formula	space group	system	functional	remark	result	experiment
TaTiSi2	Cmmm	(010)-plane biaxial strain: +1.6%	PET-OMAD-S (machine-learned potential)	-	elastic strain energy 7.730 meV atom⁻¹; ⟨σ_∥⟩ (tension positive) 4.942 GPa	-
YAlO3	R-3c	2.5 GPa	LDA	-	average volume per atom 9.7 Å3/atom	YAlO3 (P63/mmc) at ambient pressure: volume 12.34 Å³/atom (diffraction)
14H-SiC	-	(0001)-plane biaxial strain: +2%	PBE	-	average volume per atom 10.9 Å3/atom	unstrained SiC (P3m1): volume 10.35 Å³/atom (diffraction)
WMo2VTe8	Pm	(001)-plane biaxial strain: +1.2%	PBE+D3(BJ)	-	average DOS within approximately ±0.4 eV of the Fermi level 0.374 states/eV per atom; elastic strain energy 3.341 meV atom⁻¹; ⟨σ_∥⟩ (tension positive) 1.871 GPa	-
HfTiO4	I-4m2	5 GPa	PBE	-	ΔV/V -2.660 %	-
Pb3Si3CGe5	P3m1	-	PET-OMat-S (machine-learned potential)	without LO-TO splitting	highest optical phonon frequency at Γ 441 cm⁻¹	-
Sr2CrSnO6	Fm-3m	-	PBEsol	-	average DOS within approximately ±0.2 eV of the Fermi level 0.431 states/eV per atom; spin polarization near E_F 100 %; maximum site-projected spin moment 1.898 Bohr magnetons	-
PbSnPBi	R3m	-	PBE	-	calculated band gap 0.00 eV	-
YZrPt4	F-43m	15 GPa	PBEsol	-	average volume per atom 16.6 Å3/atom	-
TiZrTaNbS8	P2/m	on the lattice of HfZrTaNbS8	LDA	doubtful	average DOS within approximately ±0.4 eV of the Fermi level 0.430 states/eV per atom	-
Ga4Al3As7	Cm	Cm order with 48% unlike pairs	PBEsol	-	CBM effective mass 0.06 m_0	-
WMoSe4	P-6m2	in the unit cell of WMoS4	LDA	-	calculated band gap 0.56 eV	Mo0.5W0.5Se2 (monolayer, P63/mmc): optical gap 1.57 eV (monolayer, 300 K, photoluminescence)